Computed values

SnRbCsI6 (space group F-43m, No. 216), Fe_Sn, sublattice concentration 1/4 by PBEsol+U (remark: doubtful: the moment doesn't fit the electron count, so bands are partly filled on this k-mesh) → net spin magnetic moment per cell 5.497 μ_B, max. atomic spin moment m_s 3.882 μ_B
Zn3CdSe2Te2 (space group P3m1, No. 156), (11-20) slab, thickness t = 10.5 Å by HISS → ionization energy 6.06 eV
Zn3Ag2Au6 (space group C2/m, No. 12), (100) slab, thickness t = 13.9 Å by PET-OMat-S (machine-learned potential) → surface formation energy 0.86 J/m2
potassium chromium disulfide (KCrS2) (space group R3m, No. 160), neutral O_i, pure-element reservoirs, 28-atom supercell by DFT (LDA) (remark: doubtful: it includes the strain energy of another functional's geometry) → E_form -1.82 eV
Ru3V (space group Pm-3m, No. 221), (111) slab, thickness t = 13.0 Å by DFT-PBEsol → surface formation energy 2.52 J/m2
ZnY6Se5 (space group C2/m, No. 12) by DFT (r2SCAN) → lattice parameter a 7.106 Å, b lattice parameter 12.28 Å, c 7.088 Å
Al4Cu3Ag2Ti (space group Cm, No. 8), (010) slab, thickness t = 6.2 Å by hybrid DFT (HSE06) → density of states within about 0.2 eV of the Fermi energy 0.252 states/eV per atom
Cu2AgRu, (11-20) thin film, t ≈ 8 Å, outermost Ag atoms replaced with Pt by DFT (LDA) → WF 4.99 eV
CrGaInScO6 (space group R3, No. 146) by B3PW91 → max. atomic spin moment m_s 2.859 μ_B, formation energy referenced to the R3 phases of ScIn2CrO6 and ScGa2CrO6 4.046 meV/atom
A15 triniobium aluminide (space group Pm-3n, No. 223) by LAK → formation energy from the elements -0.26 eV atom⁻¹ [experiment: formation enthalpy -77 kJ/mol (powder, 298 K, Knudsen effusion vapour pressure)]
Sc4GeS3 (space group I4/mmm, No. 139), (100) slab, thickness t = 13.1 Å by DFT-PBEsol → surface formation energy 0.73 J/m2
Al3IrHf3Si2 (space group P-62m, No. 189), (10-10) slab, thickness t = 11.3 Å by DFT (r2SCAN) → density of states within about 0.2 eV of the Fermi energy 0.505 states/eV per atom
AuKRbAs (space group Ama2, No. 40), Cd_Au, sublattice concentration 1/8 by DFT-PBEsol (remark: doubtful) → substitutional energy 0.98 eV
Ca5Ir3S6O6 (space group P-62m) by DFT (r2SCAN) → Γ-point frequency of the computational cell's topmost phonon branch 539.4 cm-1, max. atomic spin moment m_s 0.562 μ_B, formation energy referenced to the P-62m phases of Ca5Ir3O12 and Ca5Ir3S12 278.7 meV/atom
Co2Ag2Cu (space group C2/m), (001) surface, 16.6 Å film by optPBE-vdW → density of states within about 0.2 eV of the Fermi energy 1.160 states/eV per atom, spin polarisation in the vicinity of the Fermi level -72.80 %, max. atomic spin moment m_s 1.683 μ_B
Ag2Te2O7 (space group Imma, No. 74) by SevenNet-0 (machine-learned potential) → formation energy from the elements -0.71 eV atom⁻¹
Al5Ga4Zn (space group P2/m, No. 10), (110) slab, thickness t = 4.1 Å by DFT-PBEsol → density of states within about 0.2 eV of the Fermi energy 0.436 states/eV per atom
AlIn2N3 (space group P3m1, No. 156), neutral V_In (site 3 of 4), pure-element reservoirs, 36-atom supercell by revTPSS (remark: doubtful: it includes the strain energy of another functional's geometry) → E_form 5.93 eV
ReSc6O12 (space group R-3, No. 148), (11-20) slab, thickness t = 9.2 Å by hybrid DFT (HSE06) → electron affinity (EA) 1.85 eV
CrInCs2I5Cl (space group I4mm, No. 107) by hybrid DFT (HSE06) (remark: not the ground state; doubtful: the cell and its end members may not have kept one structure) → formation energy referenced to the Fm-3m phases of Cs2InCrCl6 and Cs2InCrI6 6.939 meV/atom
PtPd2 (space group P-1, No. 2) by PBEsol+DMFT → maximum PM-phase persistent d-shell moment 0.087 μ_B, largest instantaneous d-shell magnetic moment 0.743 μ_B, quasiparticle mass renormalisation 1.104
Mo5Ta2 (space group R-3m, No. 166), (0001) slab, thickness t = 6.4 Å by HSEsol+SOC → WF 4.08 eV
Ba3SnCl2 (space group Immm), (100) surface, 9.5 Å film by MS-B86bl → density of states within about 0.2 eV of the Fermi energy 0.163 states/eV per atom
In2IrCoFe2Ti2 (space group P-4m2, No. 115) by DFT (r2SCAN) → mass density 10.05 g/cm³, nearest-neighbor distance averaged over all atoms 2.621 Å, mean separation ⟨d⟩ between iridium and its 8 closest neighbors 2.667 Å, mean separation ⟨d⟩ between cobalt and its 8 closest neighbors 2.619 Å
Al2PdMn (space group P4/mmm, No. 123), neutral Mn_Pd, 32-site supercell by DFT (r2SCAN) → density of states within about 0.4 eV of the Fermi energy 0.405 states/eV per atom, spin polarisation in the vicinity of the Fermi level -4.36 %, net spin magnetic moment per cell 27.42 μ_B, max. atomic spin moment m_s 3.636 μ_B
CdHg2SeTe2 (space group C2), Ag substituting for Hg (next to 2 Se and 2 Te), 1 in 10 by hybrid DFT (HSE06) → calculated largest E_g near the Fermi energy 0.333 eV, calculated energy gap between occupied and unoccupied states 0.000 eV
Pt4S2Se3Te3 (space group P1), neutral Te-on-Pt antisite (next to 2 S and 4 Te), 24-atom cell, from the pure elements by HSE06+D3(BJ) (remark: doubtful: it includes the strain energy of another functional's geometry) → E_form 1.84 eV
SnPdSe3 (space group C2/m, No. 12), neutral V_Pd, pure-element reservoirs, 30-atom supercell by r2SCAN+rVV10 → E_form 2.27 eV
Ir5Ti (space group Cmmm, No. 65), (100) slab, thickness t = 7.6 Å by HISS (remark: doubtful: it includes the strain energy of another functional's geometry) → surface formation energy 3.67 J/m2
Fe3CoNi6 (space group P21/m) by hybrid DFT (HSE06) (remark: doubtful: it includes the strain energy of another functional's geometry) → formation energy from the elements -0.15 eV atom⁻¹
GaInTe3 (space group P21/c, No. 14), (001) slab, thickness t = 5.5 Å by DFT-PBEsol → ionization energy 5.32 eV
NbIr2 (space group I41/amd) by PET-OMat-S (machine-learned potential) → elastic stiffness constant C44 145.8 GPa, ν_H 0.283, isotropic aggregate V_P 5.254 km s⁻¹, aggregate shear-wave velocity V_S 2.889 km s⁻¹, Debye temperature derived from elastic moduli 384.1 K